DFT results

With DFT (LDA), we obtain for Al2 Ni1 (C2/m) (-1.5% (100) biaxial strain) a calculated bandgap of 0.00 eV. Calculations on antiperovskite Sc3InN (Pm-3m) (at 4.5 GPa) with hybrid DFT (HSE06) yield a calculated bandgap of 0.00 eV. With DFT (r2SCAN), we obtain for ordered In0.4Ga0.6As (Imm2) ((001)-plane biaxial strain: +3%, cell clamped out of plane) (remark: doubtful: the gap is so narrow that the bands may be crossed or inverted) a calculated bandgap of 0.03 eV. Experiment gives In0.4Ga0.6As (alloy, F-43m) a band gap of 0.9 eV (polycrystal, direct, n-type, extrapolated to 0 K, optical absorption). With TASK, we obtain for Ca2 La1 Nb1 O6 (P21/c) a calculated bandgap of 4.35 eV. With DFT (LDA), we obtain for Cu5 Ni1 Pt4 (P4/mmm) (+1% (001) biaxial strain) a calculated bandgap of 0.00 eV. With DD-r2SCANH, we obtain for MgB2GeO6 (R-3) (+3% shear strain between [1-100] and [0001]) a calculated bandgap of 8.41 eV. Calculations on Br3 Y1 (P63/m) with DFT (PBEsol) yield a calculated bandgap of 2.88 eV. With DFT (PBEsol), we obtain for ordered HfSn0.5Ge0.5O4 (I-4m2) ([110]–[001] shear strain: +0.75%) a calculated bandgap of 3.15 eV. With hybrid DFT (HSE06), we obtain for Ba2ZnO3 (Immm) (-1% uniaxial strain along [100]) a calculated bandgap of 2.21 eV. With DFT (PBEsol), we obtain for Fe3Ni (P2/m) (+1% uniaxial strain along [100]) a calculated bandgap of 0.00 eV. With hybrid DFT (HSE06), we obtain for Ga2 Mn7 O6 (C2/m) a calculated bandgap of 0.00 eV. With hybrid DFT (HSE06), we obtain for ordered Si0.5Sn0.5 (F-43m) (+1.5% (111) biaxial strain) a calculated bandgap of 0.78 eV. Calculations on Al4 Au2 La2 Pd1 Pt1 (Amm2) with hybrid DFT (HSE06) yield a calculated bandgap of 0.00 eV. Calculations on ordered Sn0.25Ge0.75Se0.5Te0.5 (R3m) ([1-100] axis strained uniaxially by -1.5%) with hybrid DFT (HSE06) yield a calculated bandgap of 0.47 eV. Calculations on As1 C2 Mn4 Ni1 (P-6m2) ((11-20)-plane biaxial strain: +1.6%, cell clamped out of plane) with hybrid DFT (HSE06) yield a calculated bandgap of 0.00 eV. With DFT (r2SCAN), we obtain for ordered W0.5Mo0.5Se2 (Cmm2) a calculated bandgap of 1.09 eV. Experimentally, W0.5Mo0.5Se2 (monolayer, P63/mmc) has an optical gap of 1.57 eV (monolayer, 300 K, photoluminescence). With MS-B86bl, we obtain for Pt4 Ru1 Ta1 (F-43m) a calculated bandgap of 0.00 eV. With hybrid DFT (HSE06), we obtain for GeSi2 (P6222) a calculated bandgap of 0.00 eV. Calculations on Be1 Hg3 S2 Se2 (R3m) with hybrid DFT (HSE06) yield a calculated bandgap of 0.49 eV. With DFT (r2SCAN), we obtain for Pb3 Se4 Sn1 (Cmmm) a calculated bandgap of 0.16 eV. Calculations on Ge1 Li2 Se3 (Imm2) with DFT (LDA) yield a calculated bandgap of 0.50 eV. With hybrid DFT (HSE06), we obtain for Ag3Al5 (Cm) (-2% biaxial strain in the (001) plane) a calculated bandgap of 0.00 eV. Calculations on Ge3 Sr1 Zn4 (P4/mmm) with HSE12s+SOC yield a calculated bandgap of 0.00 eV. Calculations on C2Cl3N (P21/c) (at 1.5 GPa) with GW (G0W0 from r2SCAN) yield a calculated bandgap of 7.50 eV.